N2NbTi in P4/mmm, no. 123
functional: AM05
remark: doubtful: the k-mesh, or the interpolation on it, may be too coarse
near-Fermi-level density of states (DOS, window half-width ≈ 0.2 eV): 0.461 states/eV per atom
average Fermi velocity: 7.719 10⁵ m/s

MgY2S4 in P-6m2
functional: GGA-PBE
me*: 0.77 m₀

ordered PbTe0.5S0.5 in Ima2, no. 46
functional: TPSS
remark: doubtful: it includes the strain energy of another functional's geometry
heat of formation: -0.3 eV atom⁻¹

LaTeF in P4/nmm
functional: GGA-PBEsol
atomic volume: 23 Å³/atom

CoCu2Al3 in Fmm2
functional: GGA-PBE
atomic volume: 14 Å³/atom

2H-SiC in P63mc
functional: MS2
remark: without LO-TO splitting
ω_max(Γ): 845 cm⁻¹
experiment: SiC (3-layer polytype, F-43m): highest zone-centre phonon 795 cm⁻¹ (Raman)

ordered VSe0.5Te0.5 in C2/m, no. 12
functional: GGA-PBEsol
near-Fermi-level density of states (DOS, window half-width ≈ 0.2 eV): 1.064 states/eV per atom
near-EF spin polarization: 50.37 %
largest single-site spin moment (m_max): 2.078 Bohr magnetons

C6PbSi5 in P3m1, no. 156
functional: PET-MAD-S 1.6 (machine-learned potential)
VRH shear modulus G: 136.3 GPa
modulus of elasticity (Hill average): 328.0 GPa
elastic stiffness c11: 393.8 GPa
elastic stiffness c12: 100.1 GPa
elastic stiffness c13: 62.76 GPa
elastic stiffness c33: 418.4 GPa